Calculated properties

Q: What does PBE+SOC give for AuCu3-type YIn3 (Pm-3m)?
A: The electronic density of states near the Fermi level (within about 0.2 eV) is 0.451 states/eV per atom and the ⟨vF⟩ is 6.985 10⁵ m/s.

Task: estimate the DFT-PBEsol result for calcium magnesium antimonide (CaMg2Sb2) (P-3m1, no. 164) (at 2 GPa).
Answer: volume per atom 26.7 Å³ per atom
In experiments on CaMg2Sb2 (P-3m1) at ambient pressure, the volume is 28.51 Å³/atom (diffraction).

Task: estimate the DFT (LDA) result for ScInN2 (I-42d).
Answer: average electron effective mass 0.47 m_0

Q: What does LDA+SOC give for scandium gold silicide (ScAuSi) (F-43m, no. 216)?
A: The calculated Eg^dir is 1.361 eV.

Task: estimate the DFT (LDA) result for zirconium niobium carbide (ZrNb2C) (P63/mmc, no. 194) (on the lattice of TiNb2C).
Answer: electronic density of states near the Fermi level (within about 0.2 eV) 0.826 states/eV per atom

Q: What does DFT-PBEsol give for strontium lead molybdenum oxide (SrPbMo2O8) (I-4, no. 82)?
A: The εs is 17.7.

Q: What does PET-OMAD-S (machine-learned potential) give for D022 TaAl3?
A: The enthalpy of formation is -0.31 eV/atom.
As measured, it has a formation enthalpy of -95.3 kJ/mol, or -0.247 eV/atom (298 K, Knudsen effusion mass spectrometry).

Task: estimate the DFT-PBE result for B1 SrO (-3% biaxial strain in the (001) plane).
Answer: E(ε) − E(0) 20.12 meV per atom and mean in-plane stress (negative in compression) -6.582 GPa

Q: What does PBE0@PBE give for B3 ZnO (+1% biaxial strain in the (001) plane)?
A: The calculated bandgap is 3.12 eV.
In the lab, unstrained ZnO (zinc blende, F-43m) shows a band gap of 3.27 eV.

Task: estimate the DFT-PBEsol result for SrMg2Sb2 (C2/m).
Answer: lattice parameter a 8.136 angstrom, cell parameter along the b axis 4.706 angstrom, cell length c 7.757 angstrom, mass per unit volume 4.246 g/cm³, avg. NN distance rNN 2.961 angstrom and Sr–neighbour distance averaged over the 6 closest atoms 3.354 angstrom
Experimentally, SrMg2Sb2 (Al2CaSi2 type, P-3m1) has a density of 4.2 g/cm³ (X-ray density).

Q: What does DFT-PBEsol give for GaBAs2 (R3m) (remark: doubtful: the gap is so narrow that the bands may be inverted)?
A: The hole eff. mass (directional harmonic avg.) is 0.149 m_0.

Q: What does DFT-PBE give for D022 NbAl3 (+2% uniaxial strain along [110])?
A: The electronic density of states near the Fermi level (within about 0.2 eV) is 0.136 states/eV per atom, the E(ε) − E(0) is 5.527 meV per atom and the uniaxial stress (+ tensile, − compressive) is 5.391 GPa.